DFT results

crystal  space group  case  functional  remark  result  measured
InAlO3  R3m  -  DFT (r2SCAN)  -  volume per atom 10.9 A^3/atom  -
CsTa3O8  R-3c  (01-12) surface  DFT (r2SCAN)  -  E_surf 0.53 J m-2  -
ZnIn3AsSe4  P1, #1  -  an optimally tuned hybrid (PBE-based, with a spin-orbit correction)  -  calculated optimally tuned hybrid-functional separation between the lowest direct gap and the fundamental gap 0.00 eV  -
Cs4HgGa12Sb6P4  I-42m  -  DFT (r2SCAN)  -  r2SCAN Boltzmann-transport lattice thermal conductivity κl along the best-conducting direction at 300 K 1.75 W m-1 K-1  -
ordered Cd0.5Zn0.5Sb  P212121, #19  temperature: 300, bands: hse06, carriers: electrons, doping: 19  strained cells' levels (r²SCAN, without spin-orbit coupling)  -  conduction-band deformation potential 2.0 eV  -
HfTe  P4/nmm, #129  spin-orbit: if heavy  Eliashberg theory (on r²SCAN's linear response, with PBEsol's spin-orbit correction)  -  r2SCAN superconducting transition temperature from isotropic Eliashberg theory including any spin-orbit correction 0.4 K; Tc (anisotropic Eliashberg, r2SCAN, any SOC correction included) 0.7 K; r2SCAN electron-phonon coupling constant λ including any spin-orbit correction 0.46; logarithmic moment ω_log of the Eliashberg spectral function at the r2SCAN level, after any spin-orbit correction 9.7 meV; electronic heat capacity coefficient calculated with r2SCAN, after any correction for spin-orbit interaction 3.77 mJ/(mol K²); London magnetic penetration depth of the defect-free crystal (r2SCAN plus any SOC correction) 119 nm  -
Cd2ZnI6  P-31m, #162  -  DFT (r2SCAN)  -  G 6 GPa; Young's modulus E 16 GPa  -
Cs2Pt  P63/mmc, #194  -  HSE06+D3  -  total magnetic moment per atom 0.00 μB per atom  -
Ni2O3  C2/m, #12  -  r²SCAN+U  -  G 74.9 GPa; Young's modulus E 190 GPa  -
CuPdO2  P42/mmc, #131  temperature: 300  Boltzmann equation in PET-OMat, on a structure that the potential relaxed and DFT didn't  -  off-diagonal share of the lattice thermal conductivity at 300 K in an MLIP-based BTE calculation 2.00 %; τ_4ph⁻¹/τ_tot⁻¹ for heat-carrying phonons at T = 300 K (machine-learned potential, Boltzmann equation) 10.5 %; phonon mean free path at 50% cumulative lattice thermal conductivity at 300 K (BTE, machine-learning potential) 101.5 nm; a-axis lattice thermal conductivity at 300 K (BTE, machine-learned potential) 28.31 W m-1 K-1; lattice thermal conductivity along the b axis at 300 K from the Boltzmann transport equation with a machine-learning potential 28.31 W m-1 K-1; lattice thermal conductivity along the c axis at 300 K (BTE, MLIP) 33.47 W m-1 K-1  -
Ti4ReN2  I4/mmm, #139  -  DFT (r2SCAN)  -  volume per atom 12.3 A^3/atom  -
LiNiBeSi  F-43m, #216  -  DFT (r2SCAN)  -  room-temperature resistivity 8.2 micro-ohm cm  -
MgGa2GeP4  I-42m, #121  (103) surface  DFT (r2SCAN)  -  E_surf 0.87 J m-2  -
TlInS2-III  P63/mmc, #194  -  DFT (r2SCAN)  -  volume per atom 24.2 A^3/atom  volume 23.43 Å³/atom (diffraction)
Mg2Mo3O8  P63mc, #186  (10-13) surface  r²SCAN+U  may be polar  E_surf 1.45 J m-2  -
Bi4Te  P-3m1, #164  -  r²SCAN+rVV10  -  ρ 9.05 g cm⁻³; ΔE vs. competing phases 4 meV per atom; E_coh per atom 2.61 eV/atom; density of states at the Fermi level 0.036 per eV per atom  -
spinel CdIn2Se4  Fd-3m, #227  temperature: 300  derived from AMSET without the carriers' screening of phonons (r²SCAN's bands fitted to HSE06's, with spin-orbit coupling), and from the phonons' Boltzmann equation (r²SCAN+rVV10)  -  dimensionless figure of merit at 600 K, optimized over hole concentration, with the phonon thermal conductivity scaled from 300 K 0.35  -
LiAlO2  Pnma, #62  temperature: 300, grain: 20  r²SCAN+rVV10  -  c-axis phonon thermal conductivity κph at T = 300 K (Boltzmann transport equation, r²SCAN meta-GGA) 14.28 W m-1 K-1  LiAlO2 (P41212): thermal conductivity 13.5 W/(m K) (300 K, experimental value quoted from Ortiz et al.)
Cs8AlO4  Ibam, #72  (112) surface  DFT (r2SCAN)  perhaps lowered by a distortion  E_surf 0.08 J m-2  -
K2BiNi3O8  P21/c, #14  -  r²SCAN+U  the magnetic order is undecided  total magnetic moment per atom 0.21 μB per atom  -
TiGeVO6  P42nm, #102  -  r²SCAN+U  -  formation enthalpy -2.55 eV/atom  -
Pt2SnO6  C2/m, #12  (40-1) surface  DFT (r2SCAN)  -  E_surf 0.50 J m-2  -
ordered Ba0.5Ca0.5Tl3  P4/mmm, #123  (112) surface  DFT (r2SCAN)  -  E_surf 0.41 J m-2  -
SrMg2(PO4)2  P-3  -  DFT (r2SCAN)  -  total magnetic moment per atom 0.00 μB per atom  -